With HSE06 hybrid DFT, we obtain for the Li-Ni-Au compound LiNi$_2$Au$_9$ [P$\bar{3}$m1] (using the LiPd$_2$Au$_9$ cell parameters) a theoretical band gap of 0.0 eV. With DFT (PBEsol), we obtain for TaNbAsP [Pc] (ε$_{biax}$ = +0.5% in the (010) plane) a lowest optical phonon at the zone centre (negative if imaginary) of 115.6 cm⁻¹. With r2SCAN meta-GGA, we obtain for potassium sulfhydrate [P2$_1$/m] (ε$_{biax}$ = +1.2% in the (001) plane) a longest distance from H to its first shell of neighbours of 1.345 Å and a strain normal to the (001) plane of -0.395 %. Calculations on Ti$_6$AgGe (titanium silver germanide) [P$\bar{6}$m2] (using the Ti$_6$AgSn cell parameters) with DFT (PBEsol) (remark: doubtful) yield a resistivity at 300 K of 126 μΩ cm. Calculations on Cd$_3$SSe$_2$ [Cm] with r2SCAN meta-GGA yield a highest zone-centre vibration of the computed cell of 269.8 cm⁻¹. Calculations on orthorhombic Mg4STeSe2 [Amm2] with DFT (PBEsol) yield a hole mass (harmonic mean over directions) of 0.463 m_e, a shear modulus (Hill average) of 14.74 GPa, a Young's modulus (Hill average) of 39.95 GPa, a highest zone-centre vibration of the computed cell of 316.7 cm⁻¹, an energy of mixing from Mg4STe3 and Mg4SSe3 in the Amm2 structure of 15.54 meV/atom and a Poisson's ratio (Hill average) of 0.355. Calculations on Ga4AlAs2P3 [Imm2] with HISS yield a mean electron mass of 0.33 electron masses. Calculations on TaMo2N [Cmmm] with HSE06 hybrid DFT (remark: without LO-TO splitting) yield a top optical phonon of 647 cm⁻¹. Calculations on NaLi$_3$H$_4$ (sodium lithium hydride) [Pm$\bar{3}$m] with DFT (PBEsol) yield a volume of 10 Å³ per atom. With PET-OMAD-S (machine-learned potential), we obtain for CsNaS (cesium sodium sulfide) [P4/nmm] an energy of formation of -1.1 eV per atom. With PBEsol+SOC, we obtain for the Co-Cu-Al compound Co$_3$CuAl$_2$ [P4mm] (ε$_{biax}$ = -1.5% in the (001) plane) a theoretical band gap of 0.0 eV. With r2SCAN meta-GGA, we obtain for Al$_4$As$_3$Sb [Pmm2] (ε$_{biax}$ = -0.5% in the (001) plane) an energy relative to the unstrained cell of 0.430 meV/atom and a mean in-plane stress, positive in tension of -0.562 GPa. With DD-r2SCANH, we obtain for BaPbHf2O6 [Imm2] a theoretical smallest direct gap of 5.909 eV. Calculations on AgZn$_2$AlO$_4$ (silver zinc aluminum oxide) [I$\bar{4}$2m] with r2SCAN meta-GGA (remark: doubtful) yield a mean electronic relative permittivity of 4.168 and a long-wavelength refractive index (mean over directions) of 2.042. With PET-OMat-S (machine-learned potential), we obtain for aluminium nitride [Fm$\bar{3}$m] (-3.6% biaxial strain parallel to (001), zero out-of-plane strain) an energy relative to the unstrained cell of 41.99 meV/atom and a mean in-plane stress, positive in tension of -26.07 GPa. With r2SCAN meta-GGA, we obtain for Si$_2$CN$_4$ [Aea2] (+2.4% uniaxial deformation along [100]) a volume of 13 Å³ per atom. With HSE06 hybrid DFT, we obtain for rock-salt CaO [Fm-3m] (+2% biaxial strain in the (110) plane, other dimensions held) a theoretical band gap of 5.2 eV. Experiment gives unstrained CaO (Fm-3m) a band gap of 7.0 eV. With PET-OMat-S (machine-learned potential), we obtain for the Ni-Co-Cu compound Ni$_3$Co$_2$Cu [P$\bar{3}$m1] an energy of formation of 0.1 eV per atom. With PET-OMAD-S (machine-learned potential), we obtain for HfVTi$_2$N$_4$ (hafnium vanadium titanium nitride) [I4/mmm] (remark: not the ground state) a volume of 10 Å³ per atom. With r2SCAN meta-GGA, we obtain for LaCu$_2$Si (lanthanum copper silicide) [R$\bar{3}$m] (using the LaNi$_2$Si cell parameters) a density of states within about 0.2 eV of the Fermi level of 0.558 states/eV per atom and a mean Fermi velocity of 4.920 10⁵ m/s. With mBEEF, we obtain for RuRh2Pt [I-4m2] an energy of formation of 0.0 eV per atom. Calculations on Cd$_4$ZnS$_5$ (cadmium zinc sulfide) [I$\bar{4}$m2] with HSE06 hybrid DFT yield a theoretical band gap of 2.3 eV. With MACE-MPA-0 (machine-learned potential), we obtain for PbB$_2$SiO$_6$ [R$\bar{3}$] an energy of formation of -2.4 eV per atom. Calculations on trigonal HfMoSe3Te [P3m1, No. 156] with r2SCAN+rVV10 yield an energy of formation of -0.8 eV per atom. With r2SCAN+rVV10, we obtain for the Ba-Ir-Ni compound Ba$_2$IrNi [R3m] a volume of 33 Å³ per atom. With HSE06 hybrid DFT, we obtain for MnSbO$_2$I [P2$_1$/m] (remark: not the ground state) a hole mass (harmonic mean over directions) of 0.893 m_e, a shear modulus (Hill average) of 15.90 GPa, a Young's modulus (Hill average) of 40.76 GPa, a largest spin moment on one atom of 4.357 μB, a Poisson's ratio (Hill average) of 0.282 and a longitudinal speed of sound in a polycrystal of 3.199 km/s. Calculations on argutite (germanium(IV) oxide) (+1.5% [001]/[100] shear strain) with DD-r2SCANH yield a theoretical smallest direct gap of 4.694 eV. When unstrained GeO2 (rutile, P42/mnm) is measured, the band gap is 4.68 eV (10 K, optical absorption). With MACE-MPA-0 (machine-learned potential), we obtain for TaMo$_2$Si$_6$ (tantalum molybdenum silicide) [C222] a volume of 14 Å³ per atom. With HSE06 hybrid DFT, we obtain for Na$_2$PdC$_2$ (sodium palladium carbide) [P$\bar{3}$m1] (under uniaxial strain of -3.6% in the [0001] direction, other dimensions fixed) a theoretical band gap of 1.4 eV. In the lab, unstrained Na2PdC2 (P-3m1) shows a smallest direct gap of 2.09 eV (powder, diffuse reflectance). Calculations on diindium pentatelluride [I4/m] with DFT (PBEsol) yield a hole mass (harmonic mean over directions) of 0.289 m_e, a shear modulus (Hill average) of 15.21 GPa, a Young's modulus (Hill average) of 36.29 GPa, an elastic constant C11 of 42.26 GPa, an elastic constant C12 of 3.59 GPa and an elastic constant C13 of 8.46 GPa. Calculations on the Zr-Ti-Ag compound ZrTi$_2$Ag [P4/mmm] with r2SCAN meta-GGA yield a volume of 19 Å³ per atom. With DFT (PBEsol), we obtain for Sc4Au3In [R-3m] (at 1.5 GPa) a volume of 19 Å³ per atom.